[vdW-DF2] LiZn5O3F5 (R3m): V/N = 12.5 Å³/atom
[r2SCAN] In2VPO8 (Amm2), (001)-plane biaxial strain: +3.6%, cell clamped out of plane: electron effective mass m* = 0.61 m0
[LDA] CoAgCu2 (Pmm2), +1.6% [001] uniaxial strain, lateral dimensions fixed: computed electronic band gap = 0.00 eV
[PBE] α-cristobalite SiO2: ΔE relative to P6222 = -11.48 meV atom⁻¹
[r2SCAN] ordered W0.25Mo0.75Se2 (Pmm2) (remark: doubtful: it includes the strain energy of another functional's geometry): formation energy from the elements = -0.71 eV atom⁻¹
[PBEsol] Ga2AlN3 (Immm), +1% [001] uniaxial strain, lateral dimensions fixed: hole effective mass m_h* harmonically averaged over directions = 0.592 m0, total energy per atom referenced to zero strain = 1.186 meV atom⁻¹, uniaxial stress (tension positive) = 4.988 GPa
[r2SCAN] NbBGe2 (P3m1), at the lattice parameters of VBGe2: density of states within about 0.2 eV of the Fermi energy = 0.052 states/eV per atom
[WC] B2 LuIr, (001)-plane biaxial strain: +1%, cell clamped out of plane (remark: doubtful): density of states within about 0.2 eV of the Fermi energy = 0.232 states/eV per atom, average Fermi velocity = 2.360 10⁵ m/s
[PBE+U] CsCoHfO4 (Imm2): highest spin moment of any atom = 2.980 μ_B
[r2SCAN+D3(BJ)] S (P3221), -0.75% equibiaxial strain in (0001): strain component in the direction normal to (0001) = 0.058 %
[PBEsol] PrNi2B2C (I4/mmm): V/N = 10.8 Å³/atom
[LDA] cubic perovskite TlMnF3, ε_[001] = +1.5%, uniaxial: magnetic moment per atom = 0.00 μB per atom
[revPBE] K2TaNbO6 (P4mm): electron effective mass m* = 0.43 m0
[WC] Sc2FeAlO6 (C2/m): density of states within about 0.2 eV of the Fermi energy = 0.260 states/eV per atom, spin polarization around the Fermi energy = -64.20 %
[PBEsol] ordered InSb0.5As0.5 (P-4m2): Hill shear modulus = 21.86 GPa, VRH Young's modulus = 56.75 GPa, C11 = 80.30 GPa, C12 = 23.60 GPa, C13 = 36.95 GPa, C33 = 66.47 GPa
[PBEsol] Ta2O5 (Cmmm), ε_[010] = +2.4%, uniaxial: distance from oxygen to the furthest atom in its first coordination sphere = 2.247 Å, mean lateral strain ε_lat = -0.682 %
[PBEsol] cubic perovskite CsCdF3 (Pm-3m), -2% uniaxial strain along [110] (remark: without LO-TO splitting): maximum zone-center phonon frequency (no LO-TO splitting) = 397 cm-1
[PBEsol] ordered Si1.5Ge0.5C (Imm2): lattice parameter a = 3.202 Å, b = 10.13 Å, lattice parameter c = 4.818 Å, crystallographic density D_x = 3.843 g cm⁻³, mean nearest-neighbour distance = 1.984 Å
[PBEsol] YbMg2Sb2 (P-3m1), -0.75% equibiaxial strain in (0001) (remark: without LO-TO splitting): maximum zone-center phonon frequency (no LO-TO splitting) = 249 cm-1
[PBE] ZrTiPt2Si4 (Pm): formation energy from the elements = -0.63 eV atom⁻¹
[PBEsol] YAlO3 (R-3c), +0.5% equibiaxial strain in (0001): V/N = 10.1 Å³/atom; vs lab value: unstrained YAlO3 (P63/mmc): volume 12.34 Å³/atom (diffraction)
[PBE] GeZrO4 (P21/c): electron effective mass m* = 0.50 m0
[PBE] LaScTa2O8 (Cm): electron effective mass m* = 1.50 m0
[MACE-MPA-0 (machine-learned potential)] ordered InTe0.5S0.5 (Ima2) (remark: doubtful: it relaxed to a cell whose proportions differ from the given one's by over 8%): V/N = 32.2 Å³/atom
[rSCAN] MoSeTe, ultrathin sheet, uniaxially strained in-plane by -0.75%, normal to a shortest lattice vector: computed electronic band gap = 1.36 eV
[PET-MAD-S 1.6 (machine-learned potential)] SnAsF (P3m1) (remark: doubtful: it includes the strain energy of another functional's geometry): formation energy from the elements = -0.71 eV atom⁻¹
[PBE] hcp Cd: V/N = 22.9 Å³/atom; vs lab value: volume 21.59 Å³/atom (diffraction)
[PBE] CaZn5 (F-43m): crystallographic density D_x = 5.679 g cm⁻³, mean nearest-neighbour distance = 2.820 Å, lattice parameter a = 7.543 Å, mean first-shell distance at the Zn site = 2.865 Å
[PBE] ordered Sn0.5Ge0.5S, ultrathin sheet, uniaxially strained in-plane by -0.75%, normal to a shortest lattice vector: electron affinity = 3.80 eV
[SevenNet-l3i5 (machine-learned potential)] ZrTaSi4 (Amm2): Hill shear modulus = 70.88 GPa, VRH Young's modulus = 184.6 GPa
[PBE] Cs4SnS4 (P-43m): Hill shear modulus = 4.97 GPa, VRH Young's modulus = 12.98 GPa, C11 = 19.55 GPa, C12 = 6.85 GPa, C44 = 4.22 GPa
[rVV10] NbSnS4 (P-6m2) (remark: without LO-TO splitting): maximum zone-center phonon frequency (no LO-TO splitting) = 354 cm-1